First-principles data

We ran PBEsol on a neutral Al vacancy in Al1 In1 N4 Sc2 in P3m1, trigonal (32-atom cell) and found that its total spin moment m_s of the cell is 0.999 μ_B and its maximum site-projected spin moment is 0.363 μ_B.

We ran PBEsol on the (010) surface of Ge2Sc2SeTe4 in Cm (11.5 Å film) and found that its VBM depth below vacuum is 4.89 eV.

When a neutral Pt-on-S antisite in PtSTe in P3m1 (27-atom cell, from the pure elements) is calculated with optB88-vdW (remark: doubtful: it includes the strain energy of another functional's geometry), the formation energy E_f is 0.67 eV.

Experimentally, C (P63/mmc) has a = 2.518, c = 4.183 Å (polycrystal, XRD Rietveld refinement). Experimentally, C (lonsdaleite, P63/mmc) has a density of 3.51 g/cm³. We ran PBEsol on hexagonal diamond (C) and found that its lattice constant a is 2.502 angstrom, its unit-cell parameter c is 4.166 angstrom, its volumetric mass density is 3.532 g/cc, its average nearest-neighbor distance is 1.537 angstrom and its shortest distance between non-H atoms is 1.537 angstrom.

We ran PBEsol on a neutral Sr vacancy in O3 Sr1 Ti1 in R3m, rhombohedral (35-atom cell) (remark: doubtful) and found that its total spin moment m_s of the cell is 1.983 μ_B.

When Cu2 Sb2 Sr1 in P4/nmm, tetragonal is calculated with MACE-MPA-0 (machine-learned potential), the formation enthalpy is -0.44 eV per atom.

When Al1 As2 B3 P2 in R3m, rhombohedral is calculated with PET-OMAD-S (machine-learned potential), the frequency of the lowest Γ-point optical mode (negative values denote imaginary frequencies) is 87.16 1/cm.

When a neutral O vacancy (next to 1 Mo) in ordered W0.5Mo0.5O3 in P4mm, tetragonal (32-atom cell) is calculated with PBEsol, the mean radial shift ⟨Δr⟩ of the defect's first neighbours (negative if inward) is 0.441 angstrom and the maximum atomic displacement in the host lattice is 0.441 angstrom.

We ran PBE on a S-for-Se substitution in Cu1 La1 O1 Se1 in P4/nmm, tetragonal (1 in 8) and found that its lattice constant a is 4.067 angstrom, its unit-cell parameter c is 8.811 angstrom, its mean dopant-site bond length (CN = 4) is 2.391 angstrom and its relative change in volume per atom is -0.861 %.

In the lab, Pd (fcc, Fm-3m) shows a mean surface energy of 2.1 J/m². When fcc Pd(001) (5.9 Å film) is calculated with r2SCAN, the surface energy per unit area is 1.75 J/m2.

When a neutral Si vacancy (site 2 of 2) in Ge1 N4 Si2 in Cc, monoclinic (28-atom cell, from the pure elements) is calculated with PBE (remark: doubtful: it includes the strain energy of another functional's geometry), the formation energy E_f is 9.84 eV.

When ordered TiCl1.5I1.5 in Pm, monoclinic is calculated with PBE+D2 (remark: doubtful: it includes the strain energy of another functional's geometry), the formation enthalpy is -1.41 eV per atom.

We ran PBEsol on the (001) surface of Cu2MnSn in Cmcm (6.5 Å film) and found that its surface energy per unit area is 1.20 J/m2.

When ordered Sc0.8In0.2N(100) in C2/m, monoclinic (18.4 Å film) is calculated with PBEsol, the work function Φ is 3.42 eV.

When a Br-for-S substitution in Au3 S2 Ta1 Te2 in Cmm2, orthorhombic (under -0.8% of biaxial strain in the (010) plane (on the ordered crystal's own axes), 1 in 8) is calculated with HSE06, the calculated widest band gap in the vicinity of the Fermi level is 1.150 eV, the calculated energy of the lowest unoccupied state relative to the highest occupied state is 0.021 eV, the total spin moment m_s of the cell is 1 μ_B and the maximum site-projected spin moment is 0.185 μ_B.

We ran vdW-DF2 on S1 Ta1 Te1(001) in I-4m2, tetragonal (15.7 Å film) and found that its work function Φ is 4.89 eV.